{"formula": "GaSi", "sg": "I-4m2", "xc": "PBE+SOC", "remark": "doubtful: it includes the strain energy of another functional's geometry", "formation energy [eV/atom]": 0.27}
{"formula": "ScAlN2", "sg": "R-3m", "case": "+3% uniaxial strain along [11-20]", "xc": "AM05", "remark": "doubtful", "electron effective mass [m_e]": 0.36}
{"formula": "BiGaNi2", "sg": "Pmn21", "case": "biaxially strained by -0.8% in the (001) plane", "xc": "MACE-MPA-0 (machine-learned potential)", "energy relative to the unstrained cell [meV/atom]": 0.520, "mean in-plane stress, positive in tension [GPa]": -0.645}
{"formula": "C2Sr-II", "xc": "GW (G₀W₀@PBEsol)", "computed band gap [eV]": 3.98}
{"formula": "BiGeInS4", "sg": "R3m", "xc": "DFT-LDA", "computed smallest direct gap [eV]": 0.316}
{"formula": "HfO6Pb2Ti", "sg": "P4mm", "case": "biaxially strained by +0.8% in the (001) plane", "xc": "DFT (PBEsol)", "hole mass (harmonic mean over directions) [m_e]": 0.549}
{"formula": "Ga2SeTe", "sg": "P-6m2", "case": "at 4 gigapascals", "xc": "PBE+D3(BJ)", "lowest optical phonon at the zone centre (negative if imaginary) [cm⁻¹]": 30.27}
{"formula": "Te2Ti", "case": "free-standing 2D crystal", "xc": "DFT (PBE)", "mean distance to the nearest neighbour [Å]": 2.777, "height between the outermost atoms [Å]": 3.497, "lattice constant a [Å]": 3.739, "lattice constant b [Å]": 6.480, "mean distance from the Ti site to its 8 nearest neighbours [Å]": 3.019}
{"formula": "orthorhombic AgCl2Cs", "xc": "PET-MAD-S 1.6 (machine-learned potential)", "volume [Å³/atom]": 30.0, "experimental value": "volume = 29.84 Å³/atom (diffraction)"}
{"formula": "greenockite (CdS)", "case": "using the HgS cell parameters", "xc": "r2SCAN meta-GGA", "mean distance to the nearest neighbour [Å]": 2.570, "mean distance from the Cd site to its 4 nearest neighbours [Å]": 2.572}
{"formula": "LuNaO2", "sg": "R-3m", "xc": "DFT (PBE)", "lowest optical phonon at the zone centre (negative if imaginary) [cm⁻¹]": 124.4}
{"formula": "BiLi5O", "sg": "F-43m", "xc": "MACE-MPA-0 (machine-learned potential)", "volume [Å³/atom]": 17.7}
{"formula": "HfO4Sn", "sg": "P21212", "xc": "DFT (PBE)", "remark": "doubtful", "hole mass (harmonic mean over directions) [m_e]": 2.496}
{"formula": "ScSb", "sg": "Fm-3m", "case": "on the lattice of ScBi", "xc": "DFT (PBEsol)", "density of states within about 0.2 eV of the Fermi level [states/eV per atom]": 0.188, "mean Fermi velocity [10⁵ m/s]": 6.030}
{"formula": "Au2LiRb", "sg": "P4/mmm", "xc": "PET-MAD-S 1.6 (machine-learned potential)", "bulk modulus [GPa]": 29}
{"formula": "Al2SSe", "sg": "P-6m2", "case": "biaxially strained by -3.6% in the (0001) plane", "xc": "DFT-LDA", "volume [Å³/atom]": 21.1}